Calculated properties

compound  space group  case  functional  remark  total magnetic moment per atom [μB/atom]  observed
CrS2  I-42d  -  rev-vdW-DF2  -  0.66  -
Li$_2$Ce  Fd-3m, #227  -  PBEsol  -  0.61  -
Fe$_2$Co$_2$PtNi$_3$  P4mm, #99  [001] axis strained uniaxially by -3%  PBE  -  1.40  -
Fe2CoPd  P4/mmm  +1.5% shear strain between [100] and [001]  r²SCAN  doubtful: it relaxed to a cell whose proportions differ from the given one's by over 8%  2.08  -
FeCoPdNi  Pmmm, #47  -  PBE  -  1.38  FeCoPdNi (alloy, Fm-3m): saturation moment per atom = 1.453 μB (50 K, isothermal magnetization)
MnPS$_3$ (manganese phosphorus trisulfide)  C2/m, #12  biaxially strained by +3% in the (001) plane  rev-vdW-DF2  -  0.00  -
Gd$_3$Cu$_8$Pb$_4$  P6$_3$mc, #186  -  PBE+U  -  1.46  -
VNbO$_4$  Cmmm, #65  -  PBEsol  -  0.31  -
FeNi$_3$Si$_2$  P-3m1, #164  -  PBE  -  0.18  -
AgNiAsO$_4$  Cmcm, #63  -  r²SCAN  -  0.00  -
rock salt cerium antimonide  -  biaxially strained by -2% in the (001) plane  LDA  -  0.50  unstrained CeSb (field-aligned paramagnetic phase above the 1/3 plateau, Fm-3m): saturation moment per atom = 1 μB (single crystal, SQUID magnetometry)
Fe$_4$Pd  I4/mmm, #139  -  PBEsol  -  2.23  -